First-principles data

TPSS gives the (110) surface plane of cubic aluminum phosphide (11.7 Å thick) an E_vac − E_VBM of 5.80 eV. PET-OMAD-S (machine-learned potential) predicts that VNbC2 in C2/m has a G_Hill of 156.7 GPa, an isotropic Young's modulus in the Voigt–Reuss–Hill (VRH) scheme of 396.6 GPa, a max. Γ phonon freq. (computed cell) of 705.4 cm⁻¹, a Poisson's ratio (Voigt–Reuss–Hill average) of 0.266, a polycrystalline longitudinal elastic wave velocity vl of 8.364 km/s and a transverse wave speed cT in a polycrystalline solid of 4.723 km/s. revPBE gives beta-silicon nitride in P63/m a calculated smallest direct gap of 4.412 eV. Experiment gives Si3N4 (γ, spinel, Fd-3m) a band gap of 5.05 eV. r2SCAN gives Ge5C in I-4m2 a lattice parameter a of 3.750 Å and a c lattice constant of 16.11 Å. PBE gives the (11-20) surface plane of InGa2AsSb2 in P3m1 (8.8 Å thick) a nearest-neighbor distance averaged over all atoms of 2.615 Å, a slab thickness between the outermost nuclei of 7.743 Å and a min. internuclear distance of 2.461 Å. PET-MAD-S 1.6+D3(BJ) (machine-learned potential) gives ordered Ba1.75Sr0.25ZnS3 in Pm a mean atomic volume of 25.9 Å3/atom. r2SCAN gives the (10-10) surface of TiSe in P63/mmc (11.6 Å film) (remark: doubtful: it includes the strain energy of another functional's geometry) a surface energy per unit area of 0.89 J/m². r2SCAN predicts that a neutral vacant silver site (site 3 of 6) in Ag10SbPS8 in Cm (calculated in a cell of 40 atoms) has an average outward displacement of the defect's nearest neighbors of -0.064 Å and a displacement d_max of the most displaced host atom of 1.046 Å. PBEsol predicts that the (100) surface of FePdAs2Se2 in P21 (11.7 Å film) (remark: doubtful) has a surface energy per unit area of 1.03 J/m². PBEsol gives the (001) surface plane of rock salt sodium fluoride (9.3 Å thick) a nearest-neighbor distance averaged over all atoms of 2.311 Å, a slab thickness between the outermost nuclei of 6.973 Å and a min. internuclear distance of 2.305 Å. rSCAN predicts that a 2D sheet of beta-magnesium chloride in P-3m1 (1 monolayer) (remark: doubtful: it includes the strain energy of another functional's geometry) has a formation energy of -2.14 eV atom⁻¹. PBE0@PBE predicts that Zn2HfSnO6 in R3 has a calculated maximum bandgap in the neighbourhood of the Fermi energy of 5.309 eV and a calculated energy gap between occupied and unoccupied states of 5.309 eV. PBEsol predicts that neutral lithium in an interstitial position in ordered ScGa0.5Al0.5O3 in R3 (vs. pure elements, 40 atoms/cell) has a defect formation energy of 1.66 eV. PBE predicts that a neutral B interstitial in WN in P3m1 (under +1% of biaxial strain in the (0001) plane, 36-atom cell) has an average DOS within approximately ±0.4 eV of the Fermi level of 0.431 states/eV per atom. PBEsol gives a neutral vacant zirconium site (next to 3 C) in Zr4Al2CN in P-3m1 (calculated in a cell of 32 atoms) an average outward displacement of the defect's nearest neighbors of 0.119 Å and a displacement d_max of the most displaced host atom of 0.120 Å. LDA gives Sb2Se2Te in R3m (remark: doubtful: it includes the strain energy of another functional's geometry) a formation energy of -0.21 eV atom⁻¹. SevenNet-l3i5+D3(BJ) (machine-learned potential) predicts that a lanthanum substitutional on calcium in calcium hydride fluoride in F-43m (1 of 8 replaced) has an energy of substitution of -0.15 eV. SevenNet-0 (machine-learned potential) predicts that neutral interstitial selenium in ordered Cd0.5Hg0.5S0.5Se0.5 in P3m1 (vs. pure elements, 36 atoms/cell) has a defect formation energy of 1.05 eV. PBE gives a 2D sheet of ordered CoI0.5Cl1.5 a nearest-neighbor distance averaged over all atoms of 2.499 Å, an out-of-plane distance between the outermost atoms of 3.031 Å, a lattice parameter a of 3.677 Å, a unit-cell parameter b of 6.329 Å, a mean separation ⟨d⟩ between chlorine and its 3 closest neighbors of 2.456 Å and a mean separation ⟨d⟩ between iodine and its 3 closest neighbors of 2.762 Å. PBEsol predicts that a neutral vacant fluorine site (site 3 of 4) in a sheet of BaPbSn2F8 (calculated in a cell of 24 atoms) (remark: doubtful) has an E_vac − E_VBM of 2.94 eV. AM05 predicts that Bi2SeSI2 in Pmc21 (remark: doubtful: it relaxed to a cell whose proportions differ from the given one's by over 8%) has an average electron effective mass of 0.45 m_e. HSE06 predicts that an antimony substitutional on selenium (site 1 of 3) in ordered MoS0.5Se1.5 in P3m1 (1 of 12 replaced) has a calculated maximum bandgap in the neighbourhood of the Fermi energy of 0.723 eV and a calculated energy gap between occupied and unoccupied states of 0.000 eV. HSEsol gives the (110) surface of ZnSnSb2 in I-42d (4.4 Å film) an E_vac − E_VBM of 5.22 eV. PBE predicts that the (11-20) surface plane of RbO3Cl in R3m (6.1 Å thick) has an E_vac − E_VBM of 6.49 eV. PBEsol gives a neutral C interstitial in Zr4CN3 in Pm-3m (32-atom cell) an average DOS within approximately ±0.4 eV of the Fermi level of 0.265 states/eV per atom. PET-OMat-S (machine-learned potential) predicts that barium hexafluorogermanate in R-3m has a mean atomic volume of 14.6 Å3/atom. As measured, it has a volume of 13.63 Å³/atom (diffraction). PBEsol predicts that the (11-20) surface plane of B3As2Sb in P3m1 (7.0 Å thick) has a calculated band gap Eg of 0.27 eV. BLYP predicts that ordered Na0.5Li0.5Ta0.5Nb0.5O3 in C2 (remark: doubtful: the cell and its end members may not have kept one structure) has an enthalpy of mixing ΔH_mix from the C2 end members Li2TaNbO6 and Na2TaNbO6 of -4.326 meV atom⁻¹. PBE gives a lithium substitutional on magnesium in CaMgF4 in Cmmm (1 of 4 replaced) a total spin moment per cell of 1 μ_B and a maximum local spin moment of 0.198 μ_B. optB88-vdW gives ordered NbS1.5Se0.5 in P3m1 (remark: doubtful) an average DOS within approximately ±0.4 eV of the Fermi level of 0.693 states/eV per atom. PBEsol gives Sr2Co2O5 in P4/mmm (remark: doubtful) an average DOS within approximately ±0.4 eV of the Fermi level of 0.561 states/eV per atom and a spin polarization ratio near the Fermi energy of -80.78 %. PBE predicts that a selenium substitutional on arsenic (site 3 of 3) in ordered AlAs0.5Sb0.5 in P1 (1 of 6 replaced) (remark: doubtful) has a total spin moment per cell of 0.102 μ_B and a maximum local spin moment of 0.009 μ_B.